{"compound": "Ga3GdO6", "space_group": "Cm", "method": "DFT-PBEsol", "density ρ [g/cc]": 6.345, "average nearest-neighbor distance ⟨d_NN⟩ [Å]": 1.902, "a [Å]": 12.63, "lattice parameter b [Å]": 3.232, "c-axis lattice parameter [Å]": 6.035, "lattice parameter β (conventional cell) [deg]": 100.7}
{"compound": "BrCsGeI2", "space_group": "Pmmm", "system": "-1% uniaxial deformation along [100]", "method": "DFT-PBE", "remark": "doubtful", "effective mass of electrons [m_e]": 0.21}
{"compound": "cubic Laves phase Ir2La", "method": "DFT-PBE", "atomic volume [Å³/atom]": 19, "experimental value": "volume 18.92 Å³/atom (diffraction)"}
{"compound": "KScHf2O6", "space_group": "Amm2", "method": "PBE+U", "hole effective mass (harmonic mean over directions) [m_e]": 1.786}
{"compound": "NbS7SeW3", "space_group": "Pm", "system": "+2% uniaxial deformation along [100]", "method": "GFN1-xTB (tight binding)", "density of electronic states g(E) within roughly 0.4 eV on either side of the Fermi level [states/eV per atom]": 0.329, "energy relative to the unstrained structure [meV atom⁻¹]": 3.463, "uniaxial stress σ (positive in tension) [GPa]": 3.054}
{"compound": "Eu2FeO3", "space_group": "C2/c", "method": "PBE+U", "enthalpy of formation [eV/atom]": -2.5}
{"compound": "tungsten mononitride", "space_group": "I4/mmm", "system": "biaxially strained by +1.2% in the (001) plane", "method": "LAK", "density of electronic states g(E) within roughly 0.2 eV on either side of the Fermi level [states/eV per atom]": 0.444}
{"compound": "Ba2ZrTiO6", "space_group": "P4/mmm", "system": "-1.5% uniaxial strain along [110]", "method": "PBE0", "calculated band gap E_g [eV]": 4.0, "experimental value": "unstrained Ba2ZrTiO6 (alloy, Pm-3m): band gap 3.3 eV (diffuse reflectance)"}
{"compound": "WMoS6", "space_group": "P4/mmm", "system": "at 4 GPa", "method": "DFT-PBEsol", "remark": "doubtful", "density of electronic states g(E) within roughly 0.2 eV on either side of the Fermi level [states/eV per atom]": 0.601}
{"compound": "ordered Zn0.25Cd0.75S", "space_group": "Cm", "method": "PBE+D3(BJ)", "calculated lowest direct bandgap [eV]": 1.450}
{"compound": "zinc-blende mercury telluride", "system": "-1.6% uniaxial deformation along [110]", "method": "DFT (LDA)", "energy relative to the unstrained structure [meV atom⁻¹]": 1.077, "uniaxial stress σ (positive in tension) [GPa]": -0.652}
{"compound": "CoFe2Mn", "space_group": "Cmcm", "method": "PET-OMat-S (machine-learned potential)", "atomic volume [Å³/atom]": 10}